DFT results

Measurements on Ti2O3 (R-3c) find a density of 4.56 g/cm³ and a cohesive energy of 6.7 eV per atom (heat of atomization of crystalline solid). We ran r2SCAN on Ti2O3 (titanium(III) oxide) (space group Fddd) and found that its density ρ is 4.52 g/cm3, its cohesive energy is 6.70 eV/atom and its density of states at the Fermi energy is 0.381 per eV per atom.
We ran r²SCAN+rVV10 on TlAuCl4 (thallium tetrachloroaurate) (space group C2/c) and found that its density ρ is 5.56 g/cm3, its ΔE vs. competing phases is -43 meV per atom and its cohesive energy is 2.70 eV/atom.
Experimentally, Bi2Pt3S2 (I213) has a volume of 21.25 Å³/atom (diffraction). We ran PBE on Bi2Pt3S2 (space group I2_13) and found that its V/N is 22 Å3/atom.
When NiMn2TeO6 (space group R3) (double counting: following, kelvin: 600) is calculated with PBEsol+DMFT at 600 K, paramagnetic, the DMFT bandgap E_g in the PM phase is 2.7 eV, the DMFT long-time local moment along one axis in the paramagnetic state, maximum over sites is 4.8 Bohr magnetons and the largest DMFT instantaneous on-site magnetic moment (z component) is 4.86 Bohr magnetons.
In experiments on ScVO4 (I41/amd), the volume is 11.79 Å³/atom (296 K, diffraction). We ran r2SCAN on zircon scandium vanadate and found that its V/N is 12 Å3/atom.
We ran r²SCAN+rVV10 on FeNbSe3 (space group P21/m) and found that its V/N is 22 Å3/atom.
When Sr3Mo2O5I2 (space group I4/mmm) is calculated with r2SCAN, the maximum local moment m_max is 1.29 Bohr magnetons, the volume magnetization μ_0M is 0.00 T and the E(lowest non-FM order) − E(FM) is -406 meV per magnetic atom.
When GaOF (space group Pmmn) is calculated with r²SCAN+rVV10, the net spin moment is 0.0 μB per atom.
We ran r2SCAN on SrNaP (space group P6_3/mmc) and found that its net spin moment is 0.0 μB per atom.
When Fe2CuF8 (space group C2/m) is calculated with r²SCAN+U, the formation energy per atom is -2.4 eV/atom.
In experiments on LiB3O5 (Pna21), the band gap is 7.78 eV (298 K, direct) and the density is 2.47 g/cm³ (single crystal). We ran r²SCANh on LiB3O5 (space group Cm) and found that its calculated smallest valence-to-conduction band separation at the same k-point is 5.96 eV, its density ρ is 2.22 g/cm3 and its ΔE vs. competing phases is 104 meV per atom.
We ran r2SCAN on orthorhombic yttrium manganite and found that its maximum altermagnetic splitting ΔE_max is 0.07 eV, its average altermagnetic (AM) splitting of opposite-spin bands is 0.011 eV and its energy gain of the most stable altermagnetic configuration over the lowest non-altermagnetic one is 2.5 meV per magnetic atom.